First-principles data

At the PBE+U level, tetragonal Cs3CrF7 (P4/mbm) shows a ΔH_f of -2.97 eV per atom.
According to PBEsol, β-LiPb (Pm-3m) has an atomic volume of 21.6 Å³/atom. Experimentally, it has a volume of 21.84 Å³/atom (diffraction).
At the SevenNet-0 (machine-learned potential) level, an atomically thin sheet of HfSSe (uniaxial strain of +0.8% parallel to the shortest primitive vector) (remark: without LO-TO splitting) shows an ω_max(Γ) of 298 1/cm.
According to PBE, trigonal AgCuSn2 (P-3m1) (remark: without LO-TO splitting) has an ω_max(Γ) of 182 1/cm.
According to r²SCAN, wurtzite ZnS (P63mc) (initialized in the wurtzite phase) has a ΔH_f of -1.00 eV per atom. When ZnS (phase not stated) is measured, the formation enthalpy is -205 kJ/mol (298 K).
At the PBE level, trigonal Cd4SSe2Te (P3m1) (biaxial ε_∥ = +0.75%, (0001) plane) shows an atomic volume of 30.4 Å³/atom.
According to r²SCAN, cubic MgLi2 (Fd-3m) (biaxial ε_∥ = +1%, (001) plane) has an atomic volume of 20.3 Å³/atom.
At the GW (G0W0 from LDA) level, trigonal ordered In0.5Sc0.5N (P3m1) (+2% [1-100] uniaxial strain) shows a calculated E_g of 2.19 eV.
According to LDA, monoclinic Zn8S2Se3Te3 (Pm) has a calculated E_g of 0.26 eV.
At the SevenNet-l3i5+D3(BJ) (machine-learned potential) level, rhombohedral Al2O3 (R3m) shows an atomic volume of 9.1 Å³/atom. Experiment gives Al2O3 (R-3c) a volume of 8.47 Å³/atom (diffraction).
At the PBEsol level, rhombohedral CrVO3 (R3c) shows a lattice constant a of 4.818 Å, a lattice constant c of 13.94 Å, a crystal density of 5.367 g cm⁻³, a mean distance to the closest neighbouring atom of 1.937 Å, a shortest V–neighbor distance in the first coordination shell of 1.935 Å and a longest V–neighbour distance in the first coordination sphere of 2.006 Å.
According to PBE, orthorhombic ordered Sn0.25Si0.75O2 (Pmm2) (-1% [001] uniaxial strain) has an electron effective mass of 0.34 m_e.